First-principles data

face-centered cubic platinum was studied in CHGNet 0.3.0 (machine-learned potential), where its Hill-averaged shear modulus G_H equals 27.35 GPa, its VRH-averaged elastic modulus E equals 79.01 GPa, its C11 equals 256.3 GPa, its C12 equals 226.6 GPa, its C44 equals 41.16 GPa and its Poisson's ratio from the Hill-averaged bulk and shear moduli equals 0.444. Experimentally, Pt (Fm-3m) has a shear modulus of 64.2 GPa (pure, drawn), a Young's modulus of 169 GPa (fcc, 293 K, dynamic), a C11 of 347 GPa (fcc), a C12 of 254 GPa (extrapolated to 0 K), a C44 of 73.4 GPa (single crystal, 300 K, inelastic X-ray scattering) and a Poisson's ratio of 0.39.
tungsten dioxide (P2₁/c, No. 14) was studied in PBE, where its mean atomic volume equals 10.2 Å³/atom. In experiments on WO2 (P21/c), the volume is 11.09 Å³/atom (diffraction).
WHfN₂ (P-6m2, No. 187) (at the lattice parameters of VWN₂) was studied in PBE, where its mean NN distance equals 2.110 Å and its mean distance d_avg of the 6 nearest atoms from the Hf site equals 2.190 Å.
PbSi₃Ge₄ (Amm2, No. 38) was studied in PET-OMat-S+D3(BJ) (machine-learned potential), where its lowest zone-centre optic mode frequency (negative when imaginary) equals 17.65 cm^-1.
MnAu (Pm-3m) was studied in CHGNet 0.3.0 (machine-learned potential) (remark: not the ground state), where its mean atomic volume equals 16.7 Å³/atom.
Within PBEsol, Ni₂Pt (Immm, No. 71) is found to have a mean atomic volume of 12.1 Å³/atom.
Within PBEsol, CdCaGeP₂ (P6₃mc, No. 186) (+2% [11-20] uniaxial strain) is found to have an energy difference ΔE with respect to the unstrained lattice of 1.209 meV per atom and a σ (uniaxial, tension positive) of 1.026 GPa.
Within r2SCAN, InB5As2Sb4 (P3m1) is found to have a formation energy from the elements of 0.27 eV/atom.
1T-MnLi₂O₂ (+1.5% [0001] uniaxial strain) was studied in PBEsol, where its mean atomic volume equals 9.2 Å³/atom. Experimentally, unstrained MnLi2O2 (P-3m1) has a volume of 9.38 Å³/atom (diffraction).
FeMnB2 (I-4m2) was studied in MACE-MPA-0 (machine-learned potential), where its mean atomic volume equals 7.7 Å³/atom.
rock-salt ScN (Fm-3m) (-2% biaxial strain in the (001) plane) was studied in PBEsol, where its mean atomic volume equals 10.8 Å³/atom. When unstrained ScN (Fm-3m) is measured, the volume is 11.46 Å³/atom (diffraction).
Within vdW-DF-cx, CuMnO2 (P-1) is found to have a mean atomic volume of 11.1 Å³/atom. In experiments on CuMnO2 (C2/m), the volume is 11.38 Å³/atom (diffraction).
Within r2SCAN, Ti2GeSi (C222) is found to have a D(E) averaged from about 0.2 eV below to about 0.2 eV above E_F of 0.348 states/eV per atom and an average v_F of 3.786 10⁵ m/s.
Cr₄FeCdS₈ (F-43m, No. 216) was studied in PBE (remark: not the ground state), where its calculated energy band gap equals 0.00 eV.
alpha-Ti (P63/mmc) (+1.6% biaxial strain in the (0001) plane) was studied in MEAM (force field), where its mean atomic volume equals 17.9 Å³/atom. Experiment gives unstrained Ti (P63/mmc) a volume of 17.66 Å³/atom (diffraction).
lanthanum yttrium oxide (R-3c, No. 167) (external pressure of 2 GPa) was studied in r2SCAN, where its mean atomic volume equals 15.2 Å³/atom.
NbSi₅C₆ (P3m1, No. 156) was studied in MACE-MPA-0 (machine-learned potential) (remark: doubtful: the cell is unstable against strain in DFT), where its C44 equals 103.5 GPa.
Pt₂Co₃W₅ (P4/mmm, No. 123) was studied in PBE, where its ρ equals 17.48 g/cm^3, its mean NN distance equals 2.642 Å, its a-axis lattice constant equals 2.698 Å, its unit-cell parameter c equals 19.39 Å and its mean radius of the first coordination shell around the tungsten site equals 2.751 Å.
Within r2SCAN, silver aluminum sulfide (P3m1, No. 156) (+2% strain along [1-100], no Poisson relaxation) (remark: without LO-TO splitting) is found to have an ω_max(Γ) of 434 cm^-1.
Within MACE-MPA-0 (machine-learned potential), In₂AsSb (P-4m2, No. 115) is found to have a lowest zone-centre optic mode frequency (negative when imaginary) of 48.01 cm^-1.
Within PBEsol, Mn2FePtPd4 (Pmm2) (on the lattice of Mn2FePtNi4) is found to have a mean NN distance of 2.492 Å and a mean distance d_avg of the 12 nearest atoms from the Pd site of 2.541 Å.
Within PET-OMat-S (machine-learned potential), Ti₃ZrSi₂Ge₂ (Pm, No. 6) (biaxial ε_∥ = -1.5%, (001) plane) is found to have an energy difference ΔE with respect to the unstrained lattice of 5.400 meV per atom and a mean in-plane normal stress in the tension-positive convention of -3.557 GPa.
TaZrSi₂ (R-3m, No. 166) was studied in PBE, where its a-axis lattice constant equals 3.726 Å, its unit-cell parameter c equals 18.25 Å, its ρ equals 7.455 g/cm^3 and its mean NN distance equals 2.611 Å.
Within optB88-vdW, TiHf₃N₄ (I4/mmm, No. 139) (biaxial ε_∥ = +1.2%, (001) plane) is found to have a D(E) averaged from about 0.2 eV below to about 0.2 eV above E_F of 0.368 states/eV per atom.